Within rev-vdW-DF2, trigonal AlGeTe₃ (P3̄1m) (remark: without LO-TO splitting) is found to have a highest-frequency Γ mode without LO–TO splitting of 279 cm^-1. tetragonal CsRbCd₂P₂ (P4mm) (+1.6% biaxial (001) strain at constant perpendicular cell length) was studied in DFT-HSE06 (remark: without LO-TO splitting), where its highest-frequency Γ mode without LO–TO splitting equals 236 cm^-1. tetragonal WAg₂Cu (P4/mmm) was studied in DFT-PBEsol (remark: without LO-TO splitting), where its highest-frequency Γ mode without LO–TO splitting equals 206 cm^-1. In2BP3 (I-4m2) was studied in PET-OMAD-S (machine-learned potential) (remark: without LO-TO splitting), where its highest-frequency Γ mode without LO–TO splitting equals 596 cm^-1. As measured, ZnSiP2 (I-42d) has a highest zone-centre phonon of 494 cm⁻¹ (optical phonon spectroscopy). Within DFT-PBEsol, chalcopyrite-type ZnSiP₂ (remark: without LO-TO splitting) is found to have a highest-frequency Γ mode without LO–TO splitting of 483 cm^-1. tetragonal ScAgS₂ (P4̄2₁m) was studied in DFT-r2SCAN (remark: without LO-TO splitting), where its highest-frequency Γ mode without LO–TO splitting equals 312 cm^-1. In the lab, InP (F-43m) shows a highest zone-centre phonon of 304 cm⁻¹ (at room temperature, by Raman scattering, on a single crystal). ZB InP (biaxially strained by +2% in the (110) plane) was studied in Vashishta (force field) (remark: without LO-TO splitting), where its highest-frequency Γ mode without LO–TO splitting equals 305 cm^-1. Within DFT-PBEsol, LaAgAs (P63/mmc) (remark: without LO-TO splitting) is found to have a highest-frequency Γ mode without LO–TO splitting of 209 cm^-1. orthorhombic RuIr₅ (Cmmm) was studied in MACE-MPA-0 (machine-learned potential) (remark: without LO-TO splitting), where its highest-frequency Γ mode without LO–TO splitting equals 191 cm^-1. Within BEEF-vdW, ZrSnO4 (I41/amd) (remark: without LO-TO splitting) is found to have a highest-frequency Γ mode without LO–TO splitting of 795 cm^-1. orthorhombic IrPdGeSi (Pmn2₁) was studied in DFT-PBEsol (remark: without LO-TO splitting), where its highest-frequency Γ mode without LO–TO splitting equals 400 cm^-1. tetragonal TiPtRu₂ (P4/mmm) was studied in DFT-PBEsol (remark: without LO-TO splitting), where its highest-frequency Γ mode without LO–TO splitting equals 225 cm^-1. Within DFT-PBEsol, Sr2AlVO6 (Fm-3m) (remark: without LO-TO splitting) is found to have a highest-frequency Γ mode without LO–TO splitting of 802 cm^-1. Mg2CdN2 (C2/m) (on the lattice of Mg2ZnN2) was studied in DFT-PBEsol (remark: without LO-TO splitting), where its highest-frequency Γ mode without LO–TO splitting equals 726 cm^-1. Within HISS+SOC, trigonal RbHgGaF₆ (P312) (remark: without LO-TO splitting) is found to have a highest-frequency Γ mode without LO–TO splitting of 531 cm^-1. Within DFT-PBEsol, tetragonal NiRhAl₂ (P4/mmm) (remark: without LO-TO splitting) is found to have a highest-frequency Γ mode without LO–TO splitting of 361 cm^-1. When SO2 (Aea2) at ambient pressure is measured, the highest zone-centre phonon is 1322 cm⁻¹ (infrared absorption). Within vdW-DF-C09, orthorhombic SO₂ (P2₁2₁2₁) (at 8 GPa) (remark: without LO-TO splitting) is found to have a highest-frequency Γ mode without LO–TO splitting of 1171 cm^-1. cubic CdRhNiPb (F4̄3m) was studied in DFT (LDA) (remark: without LO-TO splitting), where its highest-frequency Γ mode without LO–TO splitting equals 171 cm^-1. Within SevenNet-0 (machine-learned potential), cubic BaTeF₆ (Fm3̄m) (remark: without LO-TO splitting) is found to have a highest-frequency Γ mode without LO–TO splitting of 507 cm^-1. orthorhombic VIr (-0.5% uniaxial deformation along [100]) was studied in DFT-PBEsol (remark: without LO-TO splitting), where its highest-frequency Γ mode without LO–TO splitting equals 340 cm^-1. orthorhombic LiAsCO (Cmcm) was studied in r²SCAN+D3(BJ) (remark: without LO-TO splitting), where its highest-frequency Γ mode without LO–TO splitting equals 1827 cm^-1. tetragonal RhPtAl₂ (I4/mmm) was studied in DFT-PBEsol (remark: without LO-TO splitting), where its highest-frequency Γ mode without LO–TO splitting equals 340 cm^-1. Within DFT-r2SCAN, B11 TiAu (remark: without LO-TO splitting) is found to have a highest-frequency Γ mode without LO–TO splitting of 287 cm^-1. tetragonal ZrNi₂Si₂ (I4/mmm) (in the unit cell of TaNi₂Si₂) was studied in DFT-PBEsol (remark: without LO-TO splitting), where its highest-frequency Γ mode without LO–TO splitting equals 534 cm^-1.